FeO$_6$RuSr$_2$ (C2/m, #12), (20$\bar{1}$) face | r²SCAN (remark: may be polar) | surface energy γ: 1.43 J/m2
O$_{10}$Rh$_3$V$_2$ (P$\bar{4}$2$_1$m, #113), double counting: following, bands: pbesol, kelvin: 600 | PBEsol+DMFT at 600 K (remark: with its metals' d counts shifted unequally) | quasi-particle weight from dynamical mean-field theory: 0.72
BiO$_4$Sm (P2$_1$/c, #14) | r²SCAN (remark: 4f moments left out) | magnetic moment per atom: 0.00 μB/atom
F$_7$PtTi (P1, #1) | r²SCAN+rVV10 | theoretical bandgap: 1.43 eV
BN$_5$Zr$_3$ (P2$_1$/c, #14) | r²SCAN | theoretical bandgap: 2.32 eV
O$_4$VY (I4$_1$/amd, #141) | HSE06 | theoretical bandgap: 4.49 eV [experiment: band gap 3.8 eV (zircon, single crystal, optical absorption and reflectance)]
Al$_8$Fe$_4$Tm (I4/mmm, #139) | r²SCAN | E$_f$: -0.38 eV per atom
YMnO4 (I41/amd) | r²SCAN | maximum local moment m$_{max}$: 1.43 μB | saturation magnetization: 0.00 T | energy by which FM order is favored over the best competing order: -9 meV per magnetic atom
ordered Mg$_{0.5}$Zn$_{0.5}$Mn (Fm$\bar{3}$m, #225) | r²SCAN | E$_f$: 0.00 eV per atom
Ca$_2$Fe$_2$N$_5$Ta (Pnnm, #58) | r²SCAN | magnetic moment per atom: 0.00 μB/atom
GeO$_2$ (P2$_1$/c, #14), (201) face | r²SCAN | surface energy γ: 1.28 J/m2
BiNiO2F (Cm) | r²SCAN+rVV10, at 0 K, by one route | spontaneous polarisation: 103.0 μC/cm²
N$_{28}$Si$_{16}$Sr$_3$Ti$_4$ (P$\bar{4}$3m, #215) | r²SCAN | bulk modulus B$_0$: 212 GPa
Al$_2$C (P$\bar{3}$m1, #164) | r²SCAN | V/N: 13.7 Å³ per atom
PRuS$_3$ (C2/m, #12) | r²SCAN+rVV10 | shear modulus: 26 GPa | modulus of elasticity in tension: 66 GPa
Ga$_2$PdSe$_4$ (Pnnm, #58) | r²SCAN+rVV10 | magnetic moment per atom: 0.00 μB/atom